First-principles data

| Crystal | Space group | Case | expt. | Functional | Volume [Å³/atom] |
|---|---|---|---|---|---|
| rubidium technetium fluoride RbTcF6 | #225 | (110) plane strained biaxially by +3% | - | WC | 25.8 |
| LaAg3Al2 | Cmmm | - | LaAg3Al2 (P6/mmm): volume = 20.21 Å³/atom (diffraction) | SOGGA | 19.4 |
| lithium silver tantalum oxide LiAgTa2O6 | #146 | - | - | B3LYP | 12.0 |
| intermetallic TiNi5 | #65 | - | - | DFT (LDA) | 10.6 |
| intermetallic YNi3Cu2 | #191 | - | - | DFT-PBEsol | 13.4 |
| Mn | #166 | (0001) plane strained biaxially by +2% | unstrained Mn (I-43m): volume = 12.20 Å³/atom (diffraction) | MEAM (force field) | 12.8 |
| K2PbHfTe4 | P2/m | at 2 GPa | - | DFT-HSE06 | 33.3 |
| NaO2F2 | #12 | - | - | AM05 | 14.2 |
| cadmium aluminum bismuth selenide CdAlBiSe | #160 | - | - | DFT (LDA) | 28.9 |
| iridium aluminum sulfide IrAlS | #31 | - | - | DFT-r2SCAN | 16.3 |
| tin cobalt germanide SnCoGe | #216 | - | - | revTPSS | 16.5 |
| barium copper oxide BaCu2O2 | #141 | under 9 GPa | BaCu2O2 (I41/amd) at ambient pressure: volume = 16.48 Å³/atom (diffraction) | DFT-PBEsol | 14.5 |
| francium lithium iodide Fr2Li3I5 | #12 | - | - | DFT-r2SCAN | 40.7 |
| SbInSe3 | #11 | - | - | r2SCAN-L | 27.8 |
| Cu2MgGeTe4 | I-42m | - | - | DFT-PBEsol | 27.8 |
| intermetallic NbAl | #65 | - | - | MS-B86bl | 16.7 |
| intermetallic WMoRuNi | #47 | - | - | SCAN | 13.5 |
| Sb2CrO2Se3 | #139 | - | - | HISS | 17.5 |
| YZrF6 | Fm-3m | +0.5% uniaxial strain along [110] | - | r2SCAN+rVV10 | 19.5 |
| L12 Pt3Zr | #221 | (001) plane strained biaxially by +1.5% | unstrained Pt3Zr (Pm-3m): volume = 15.88 Å³/atom (diffraction) | r2SCAN+rVV10 | 16.4 |
| scandium indium nitride ScInN2 | #59 | uniaxially strained by -1% along [001] | - | OFR2 | 11.9 |
| tantalum tungsten molybdenum nitride TaWMo2N4 | #164 | under 3 GPa | - | r2SCAN+SOC | 10.1 |
| intermetallic TaAg2Cu3 | #99 | - | - | DFT-HSE06 | 14.9 |
| La2IrGaSb | P4/mmm | - | - | r2SCAN+rVV10 | 28.9 |